We ran DFT (r2SCAN) on Sc5Ge3 [P6_3/mcm, No. 193] and found that its r2SCAN square-wire resistivity ρ (w = 8 nm, T = 300 K, any SOC correction included) is 111.2 μΩ-cm, its electron transport relaxation time τ_tr at room temperature (Drude model, r2SCAN, incl. any SOC correction) is 19.4 fs, its electrical resistivity due to phonon scattering at 77 K in the Ziman approximation, using r2SCAN with any correction for spin-orbit interaction is 11.21 μΩ-cm, its bare plasma frequency from the r2SCAN functional, after any correction for spin-orbit effects is 1.71 eV, its phonon-limited TCR at room temperature (r2SCAN, including any SOC correction) is 0.376 % per K and its maximum-to-minimum directional resistivity ratio from r2SCAN with any spin-orbit coupling correction is 1.03.
When magnesium selenide [P4_2/mnm, No. 136] (temperature: 300) is calculated with Boltzmann equation in PET-MAD, on a structure that the potential relaxed and DFT didn't, the mean lattice thermal conductivity κ_L at room temperature (BTE, machine learning potential) is 9.93 W m⁻¹ K⁻¹, the κ_L along the highest-κ_L direction (BTE, MLIP, 300 K) is 12.23 W m⁻¹ K⁻¹, the lattice contribution to the thermal conductivity at room temperature, minimized over direction (Boltzmann equation, ML interatomic potential) is 8.78 W m⁻¹ K⁻¹, the ratio of maximum to minimum directional lattice thermal conductivity at room temperature from the Boltzmann transport equation with a machine learning interatomic potential is 1.39, the isotopically pure mean κ_L at room temperature (MLIP, BTE) is 10.42 W m⁻¹ K⁻¹ and the avg. phonon linewidth/frequency (300 K, BTE, ML potential) is 1.14 %.
We ran HSEsol on zinc sulfide [P4_2/mnm, No. 136] and found that its mean atomic volume is 20.3 Å3/atom. In the lab, ZnS (8-layer polytype, P63mc) shows a volume of 19.71 Å³/atom (diffraction).
When rubidium niobate [P4mm, No. 99] is calculated with r2SCAN, from the elastic constants, the polycrystalline P-wave velocity V_P is 4.77 km/s, the polycrystalline transverse sound velocity is 2.64 km/s and the Debye temperature (T_D) derived from the elastic tensor is 325 K.
We ran r2SCAN+rVV10 on Ir2Te5 [Pnnm, No. 58] and found that its bulk modulus K is 82 GPa.
We ran DFT (r2SCAN) on Hg3Tl4Pb [Im-3m, No. 229] and found that its heat of formation is -0.01 eV/atom.
We ran hybrid DFT (HSE06) on As2TeO8 [P4_1, No. 76] and found that its theoretical smallest direct band-gap energy E_g,dir is 3.55 eV.
We ran HSE06+D3 on TlNdO3 [R-3, No. 148] and found that its heat of formation is -2.04 eV/atom.